Calculated properties

YHf2Al6 (P6/mmm, #191) by r2SCAN → ρ_calc 6.091 g/cc, average nearest-neighbor distance ⟨dNN⟩ 2.693 angstrom, cell length a 7.726 angstrom, lattice parameter c 3.205 angstrom, average of the 14 shortest interatomic distances from the Hf site 3.048 angstrom
RhPtGe (F-43m, #216) by r2SCAN → ΔHf -0.51 eV/atom
rock-salt lead telluride (Fm-3m, #225), uniaxial strain ε = +1.5% along [110] by PBEsol → volume per atom 33.6 Å³/atom [measured: unstrained PbTe (Fm-3m): volume = 33.36 Å³/atom (120 K, diffraction)]
RbNa2BN2 (I4/mmm) by DD-r2SCANH → calculated smallest valence-to-conduction band gap at the same k-point 5.021 eV
Sc2Pd2LiAu (Amm2, #38) by WC → electronic DOS in a window of about ±0.2 eV centered on the Fermi energy 0.656 states/eV per atom
MgHgZn2Te3Se (Cm, #8) by r2SCAN → average bond length from Se to its 4 closest atoms 2.572 angstrom, average bond length from Te to its 4 closest atoms 2.729 angstrom
Zr3W2 (I4/mmm) by PET-OMat-S (machine-learned potential) → arithmetic mean of the Voigt and Reuss shear moduli 18.52 GPa, E_Hill 52.67 GPa, C11 160.6 GPa, C12 97.35 GPa, C13 88.30 GPa, C33 144.2 GPa
BaLa (Cmmm) by HSE06 → electronic DOS in a window of about ±0.2 eV centered on the Fermi energy 1.350 states/eV per atom, average vF 2.866 10⁵ m/s, arithmetic mean of the Voigt and Reuss shear moduli 8.35 GPa, E_Hill 21.28 GPa, Poisson's ratio from the Hill-averaged bulk and shear moduli 0.274, vL (polycrystal) 2.391 km/s
AgAu2Cu5 (Cmmm, #65) by HISS → calculated VBM–CBM gap 0.00 eV
indium sulfide (R-3c, #167), ε_biax = -3% in the (11-20) plane by HSE06 → lowest optical phonon frequency at Γ (imaginary shown as negative) 62.98 cm-1
Cu2HgGeSe2Te2 (Fmm2, #42), ε_biax = -1.6% in the (010) plane by PBEsol → volume per atom 24.8 Å³/atom
WRuSiGe3 (Cm, #8) by r2SCAN → ρ_calc 10.13 g/cc, average nearest-neighbor distance ⟨dNN⟩ 2.597 angstrom, cell length a 8.645 angstrom, length of lattice vector b 3.357 angstrom, lattice parameter c 6.441 angstrom, β angle of the conventional unit cell 111.5 degrees
Sc2SbTe (P4/mmm, #123) by LDA (remark: without LO-TO splitting) → maximum zone-center phonon frequency (no LO-TO splitting) 232 cm-1
KGdTe2 (R-3m, #166), uniaxial strain ε = +1.6% along [0001] by LDA+U → calculated VBM–CBM gap 0.86 eV
BaCaBO3F (P-6, #174) by PBEsol+U → directionally averaged hole effective mass (harmonic mean) 1.695 mₑ
MgHg3SeTe3 (R3m, #160), ε_biax = +1.6% in the (0001) plane by PBEsol → energy relative to the unstrained structure 3.687 meV atom⁻¹, average in-plane stress (tensile positive) 1.112 GPa
SrLa (P-3m1, #164) by WC (remark: doubtful) → average vF 1.855 10⁵ m/s
Mg3Ta2NbN6 (C2/m) by PBEsol → electronic DOS in a window of about ±0.4 eV centered on the Fermi energy 0.302 states/eV per atom, excess enthalpy over a mechanical mixture of R-3m MgTaN2 and R-3m MgNbN2 -4.427 meV atom⁻¹
CAsO3 (R-3m, #166) by HSE06+D3 → calculated VBM–CBM gap 2.33 eV
dicobalt nitride (Pnnm, #58), [001]–[100] shear strain: +1.8% by r2SCAN (remark: without LO-TO splitting) → maximum zone-center phonon frequency (no LO-TO splitting) 615 cm-1
NiAl2 (P-62m), on the lattice of IrAl2 by MS-B86bl → electronic DOS in a window of about ±0.2 eV centered on the Fermi energy 0.383 states/eV per atom
Ni2AlSi (Fm-3m), on the lattice of Ru2AlSi by PBEsol → net magnetization 0.00 Bohr magnetons per atom
CsIrS2 (R3m, #160) by RPA@r2SCAN → ΔHf -0.86 eV/atom
TaNO (C2/m), -4.5% uniaxial strain along [001], other dimensions held by r2SCAN (remark: without LO-TO splitting) → maximum zone-center phonon frequency (no LO-TO splitting) 1019 cm-1 [measured: unstrained TaNO (P21/c): highest zone-centre phonon = 835 cm⁻¹ (powder, Raman at ambient conditions)]